r²SCAN+rVV10 gives Rh2WO7 (Pmm2) a ΔH_f of -1.29 eV/atom.

HSE06 gives BiFr₂H (#107) a calculated E_g of 0.86 eV.

r2SCAN predicts that Sm6Co2Ga (Immm) (remark: 4f moments left out) has a net spin moment of 0.00 μB/atom.

r2SCAN gives MoSc₂N (#123) a calculated E_g of 0.00 eV.

r²SCAN+rVV10 predicts that NiSe₂ (#62) has a ΔH_f of -0.29 eV/atom. In the lab, NiSe2 (Pa-3) shows a formation enthalpy of -109 kJ/mol (give or take 0.044, at 298 K).

G0W0@r²SCAN (with r²SCAN's spin-orbit coupling added) predicts that Ga2TeSe2 (I41md) has a calculated minimum direct band gap (G0W0+SOC) of 2.92 eV and a calculated energy difference between the lowest direct and fundamental quasiparticle gaps (G₀W₀ including spin–orbit coupling) of 0.10 eV.

r²SCAN+rVV10 predicts that LiAgFe2Te4 (I-4) has a mean atomic volume of 28.8 Å³ per atom.

r2SCAN gives PtGeO₃ (#62) a calculated smallest direct gap of 1.26 eV.

r2SCAN gives monoclinic ZrO2 (P21/c) a mean atomic volume of 11.8 Å³ per atom. Measurements on it find a volume of 11.74 Å³/atom (diffraction).

r2SCAN gives ZnAu₂Sc (#225) a theoretical density of 12.05 g/cm^3, an energy above the lowest-energy combination of other phases of 30 meV per atom, an atomization energy per atom of 3.73 eV/atom and a density of states at the Fermi energy of 0.45 per eV per atom.

r2SCAN gives Ti₃Hf₂N₄ (#164) a theoretical density of 8.96 g/cm^3, an energy above the lowest-energy combination of other phases of 65 meV per atom, an atomization energy per atom of 6.84 eV/atom and a density of states at the Fermi energy of 0.37 per eV per atom.

r²SCAN+rVV10 predicts that SnCdSb₂ (#14) has a calculated E_g of 0.00 eV.

r2SCAN gives Al₃LuO₆ (#14) a theoretical density of 6.16 g/cm^3, an energy above the lowest-energy combination of other phases of 35 meV per atom and an atomization energy per atom of 6.65 eV/atom.

r2SCAN gives Au₂AgAsS₄(103) (#121) (remark: perhaps lowered by a distortion) a specific surface energy of 0.05 J/m^2.

r2SCAN predicts that MnAl3 (I4/mmm) has a stabilisation energy of spiral magnetic order with respect to the lowest-energy collinear order of 0.0 meV per magnetic atom, a spin-spiral rotation angle per unit length of 0 ° per nm, an angular deviation δθ from collinearity for the nearest twisted spin pair in the magnetic spiral of 0.00 deg and a relative reduction in the energy cost of a spin twist due to competing magnetic couplings of 60 %.

r²SCAN+rVV10 predicts that pre-perovskite PbTiO3 (I4/m) has a mean atomic volume of 14.4 Å³ per atom. When it is measured, the volume is 14.65 Å³/atom (293 K, diffraction).

r2SCAN gives the (0001) surface of TiTa2W2B4C3 (P-6m2) a specific surface energy of 4.31 J/m^2.

HSE06+D3 gives PtGa2SiS6 (P42/m) a calculated smallest direct gap of 2.18 eV and a theoretical density of 4.70 g/cm^3.

r²SCAN+rVV10 gives NiS₂ (#61) (without spin polarization) a mean atomic volume of 16.1 Å³ per atom. Experiment gives NiS2 (Pa-3) a volume of 15.24 Å³/atom (135 K, diffraction).

r2SCAN predicts that Zn₃BaO₄ (#26) has a theoretical density of 5.79 g/cm^3, an energy above the lowest-energy combination of other phases of 89 meV per atom and an atomization energy per atom of 4.09 eV/atom.

r²SCAN+rVV10 gives RaRhCuH6 (C2/m) a calculated E_g of 1.35 eV.

r2SCAN gives BeWB (#109) a shear modulus of 204.9 GPa and an elastic modulus of 496 GPa.

r2SCAN gives Ca4PdO6 (R-3c) a mean atomic volume of 12.6 Å³ per atom.

r2SCAN predicts that Al₅Fe₃ (#123) has a max. atomic moment of 1.20 μB, a μ_0M_s of 0.00 T, a modulus of the electron spin polarization P(E_F) of 0.00 % and an energy change from FM to the most stable non-FM ordering of -27 meV per magnetic atom.

r²SCAN+rVV10 predicts that BiNi₂Mn (#225) has a theoretical density of 10.79 g/cm^3, an energy above the lowest-energy combination of other phases of 243 meV per atom, an atomization energy per atom of 3.89 eV/atom and a density of states at the Fermi energy of 0.48 per eV per atom.

r2SCAN gives VNb₄Te₄ (#8) a mean atomic volume of 23.9 Å³ per atom.

r2SCAN gives In₂ScKF₆(111) (#225) (remark: perhaps lowered by a distortion) a specific surface energy of 0.34 J/m^2.

r2SCAN predicts that the (110) surface of Ca2Ni2O5 (Pbam) has a specific surface energy of 1.27 J/m^2.

r²SCAN+U gives V₂ZrO₆ (#61) a theoretical density of 4.07 g/cm^3 and an energy above the lowest-energy combination of other phases of 1 meV per atom.

r2SCAN gives Ir₆SrBaNaKGe₆ (#99) a bulk modulus B_0 of 55 GPa.

r2SCAN predicts that Ca2Ru3Ir2B4 (Fmmm) has a theoretical density of 8.87 g/cm^3, an energy above the lowest-energy combination of other phases of 66 meV per atom, an atomization energy per atom of 6.12 eV/atom and a density of states at the Fermi energy of 0.55 per eV per atom.

r²SCAN+rVV10 gives the (101) surface of LiTlBr4 (I-4) (remark: may be polar) a specific surface energy of 0.24 J/m^2.